LAK gives CdSiP2 [I-42d] a formation energy from the elements of -0.32 eV atom⁻¹. In the lab, CdSiP2 (I-42d) shows a formation enthalpy of -0.2819 eV/atom.
RPBE predicts that L10 FePt has a longitudinal sound velocity of 4.54 km/s, a transverse sound velocity of 2.42 km/s and a Debye temperature (ΘD) of 328 K. As measured, FePt (L1_0, P4/mmm) has a Debye temperature of 340 K (correlated Debye model).
revPBE predicts that ilmenite FeTiO₃ has an atomic volume of 10.8 Å³ per atom. When FeTiO3 (R-3) is measured, the volume is 10.53 Å³/atom (diffraction).
r²SCAN+D4 gives Pb₂VO₂(SeO₃)₂Cl [P2₁, no. 4] a calculated energy gap of 1.58 eV. Experimentally, Pb2VO2(SeO3)2Cl (monoclinic) has a band gap of 2.41 eV.
DFT-r2SCAN predicts that Co2MnSn [Fm-3m] has a magnetic moment of 1.30 μ_B/atom. In experiments on it, the saturation moment per atom is 1.24 μB (low temperature compared to Tc, SQUID magnetometry).
PBE+D3 gives Fe2P-type Pd₂Si a magnetic moment of 0.00 μ_B/atom.
vdW-DF3-opt2 gives YbAl₂ [Fd3̄m, no. 227] a formation energy from the elements of -0.44 eV atom⁻¹.
r²SCAN+D4 gives BaEr₂ZnO₅ [Pnma, no. 62] an a-axis lattice constant of 12.193 Å, a lattice parameter b of 5.650 Å and a c of 6.982 Å. Experiment gives it a = 12.262, b = 5.681, c = 7.032 Å (diffraction, on the paper's own axes).